Computed values

LiMgAs [F-43m]
functional: DFT-HSE06
calculated direct band gap: 2.55 eV
calculated energy gap including spin-orbit interaction: 1.84 eV

orthorhombic CaTiO3 [Pnma]
functional: r²SCAN+U+rVV10
calculated direct band gap: 3.01 eV
experiment: smallest direct gap = 3.5 eV (orthorhombic perovskite, Gamma-Gamma, approximate)

double perovskite LiBa2ReO6
functional: DFT-HSE06
calculated direct band gap: 3.30 eV

Ca2CoGe2O7 [P-421m]
functional: DFT-HSE06
calculated direct band gap: 3.45 eV
mass density: 3.97 g cm⁻³
energy above the lowest-energy combination of other phases: 41 meV/atom

ordered Mg0.25Cd0.5Zn0.25S [I-42m]
functional: DFT-HSE06
calculated direct band gap: 2.91 eV

lanthanum orthoantimonate (LaSbO4) [P21/c]
functional: DFT-HSE06
calculated direct band gap: 5.00 eV

V2O3(SeO4)2 [C2/c]
functional: DFT-HSE06
calculated direct band gap: 3.74 eV
mass density: 3.53 g cm⁻³
energy above the lowest-energy combination of other phases: 37 meV/atom

zincblende cadmium selenide [F-43m]
functional: DFT-HSE06
calculated direct band gap: 1.52 eV
experiment: band gap = 1.7 eV (sphalerite, 300 K, direct)

alpha-PbO2-type titanium dioxide
functional: DFT-HSE06
calculated direct band gap: 4.25 eV
experiment: TiO2 (anatase, I41/amd): smallest direct gap = 3.98 eV (experiment quoted from earlier work)

S12A7 (Sr12Al14O33) [I-4]
functional: DFT-HSE06
calculated direct band gap: 2.84 eV
calculated energy gap including spin-orbit interaction: 2.82 eV

Tl2CdGeTe4 [I-42m]
functional: DFT-HSE06
calculated direct band gap: 0.76 eV
calculated energy gap including spin-orbit interaction: 0.59 eV

BaSr2Sn3O9 [C2]
functional: DFT-HSE06
calculated direct band gap: 3.31 eV
calculated energy gap including spin-orbit interaction: 3.25 eV
mass density: 6.67 g cm⁻³
energy above the lowest-energy combination of other phases: 11 meV/atom

AlGeTe [R-3m]
functional: DFT-HSE06
calculated direct band gap: 1.28 eV

Y2(CN2)3 [C2/m]
functional: DFT-HSE06
calculated direct band gap: 3.77 eV

α-quartz silica [P3221], spin-restricted
functional: DFT-HSE06
calculated direct band gap: 8.02 eV
mass density: 2.56 g cm⁻³
experiment: SiO2 (P42/mnm): optical gap = 8.75 eV (single crystal, 290 K, optical absorption threshold); SiO2 (quartz, P3121): density = 2.6 g/cm³ (293 K)

SrBiMnFeO6 [R3]
functional: r²SCAN+U+rVV10
calculated direct band gap: 1.79 eV
calculated energy gap including spin-orbit interaction: 1.55 eV

SrAl2SiO3N2 [P212121]
functional: DFT-HSE06
calculated direct band gap: 5.29 eV
calculated energy gap including spin-orbit interaction: 5.29 eV

Na2CdS2 [P3m1]
functional: DFT-HSE06
calculated direct band gap: 2.01 eV

Ag2HgSiTe2Se2 [C2]
functional: HSE06+D3
calculated direct band gap: 1.07 eV
calculated energy gap including spin-orbit interaction: 0.92 eV
mass density: 6.63 g cm⁻³
energy above the lowest-energy combination of other phases: 75 meV/atom

MgFe(CO3)2 [R-3]
functional: DFT-HSE06
calculated direct band gap: 3.94 eV

CuMg2GaSe4 [I-42m]
functional: DFT-HSE06
calculated direct band gap: 2.22 eV
calculated energy gap including spin-orbit interaction: 2.15 eV

Cd2Ga2Se5 [P21]
functional: DFT-HSE06
calculated direct band gap: 2.19 eV
calculated energy gap including spin-orbit interaction: 2.06 eV

ordered CdTe0.8S0.2 [R3m]
functional: DFT-HSE06
calculated direct band gap: 1.13 eV
calculated energy gap including spin-orbit interaction: 0.83 eV

In4Sn3O12 [P-1]
functional: DFT-HSE06
calculated direct band gap: 2.80 eV
experiment: In4Sn3O12 (R-3): optical gap = 3.5 eV (rough estimate from transmission spectrum, degenerate n-type sputtered film, optical transmission)

HfZr2Se6 [P-3m1]
functional: HSE06+D3
calculated direct band gap: 1.56 eV
calculated energy gap including spin-orbit interaction: 0.47 eV
mass density: 6.49 g cm⁻³
energy above the lowest-energy combination of other phases: 0 meV/atom

orthorhombic strontium plumbate [Pnma]
functional: DFT-HSE06
calculated direct band gap: 1.38 eV
calculated energy gap including spin-orbit interaction: 1.36 eV
experiment: band gap = 1.76 eV (optical)

thorium germanate (ThGeO4) [I41/a]
functional: DFT-HSE06
calculated direct band gap: 6.13 eV
mass density: 8.05 g cm⁻³
energy above the lowest-energy combination of other phases: 18 meV/atom
experiment: density = 8.05 g/cm³ (scheelite (α), X-ray density)

Ba3MoO6 [R-3]
functional: DFT-HSE06
calculated direct band gap: 3.80 eV

chalcopyrite zinc tin arsenide
functional: HSE06+D3
calculated direct band gap: 0.91 eV
mass density: 5.68 g cm⁻³
energy above the lowest-energy combination of other phases: -68 meV/atom
experiment: band gap = 0.73 eV (chalcopyrite, at Γ), density = 5.53 g/cm³ (chalcopyrite, pycnometric)

ordered K0.5Na0.5S [P-62m]
functional: r²SCAN+rVV10
calculated direct band gap: 1.81 eV

BiAl(BO3)2 [C2]
functional: DFT-HSE06
calculated direct band gap: 6.03 eV

ordered Mg0.5Hg0.5SnAs2 [I-4]
functional: DFT-HSE06
calculated direct band gap: 0.46 eV